Calculated properties

Ga$_{2}$CuAuTe$_{4}$ [I-42m] | r2SCAN+SOC | cell volume per atom: 28.7 Å^3/atom
InSc$_{2}$YN$_{4}$ [Cmmm], (001) plane strained biaxially by +1% | r²SCAN | cell volume per atom: 12.8 Å^3/atom
In3AlAs4 [Pmm2] | PET-OMat-S (machine-learned potential) | cell volume per atom: 27.9 Å^3/atom
ordered In$_{0.5}$Ga$_{0.5}$S [Pmn2$_{1}$] | PBEsol | cell volume per atom: 21.3 Å^3/atom
WV$_{5}$N$_{6}$ [P-62m] | r²SCAN | cell volume per atom: 8.8 Å^3/atom
CuAu [Pm-3m] | PBEsol | cell volume per atom: 14.2 Å^3/atom [experimental value: CuAu (P4/mmm): volume 14.39 Å³/atom (diffraction)]
ordered AgSbSe$_{0.5}$S$_{2.5}$ [Cm] | r²SCAN | cell volume per atom: 22.7 Å^3/atom
Cd2HgSe3 [P3m1] | PBEsol | cell volume per atom: 28.4 Å^3/atom
Rh$_{2}$TiNb$_{3}$ [P4mm] | r²SCAN | cell volume per atom: 16.4 Å^3/atom
AlGa$_{2}$Y$_{2}$Sb$_{5}$ [R3m] | HSE06 | cell volume per atom: 33.8 Å^3/atom
AlNi [P2$_{1}$3] | LDA | cell volume per atom: 11.7 Å^3/atom [experimental value: AlNi (Pm-3m): volume 11.96 Å³/atom (diffraction)]
Hf3Sn [Pm-3n] | r²SCAN | cell volume per atom: 21.6 Å^3/atom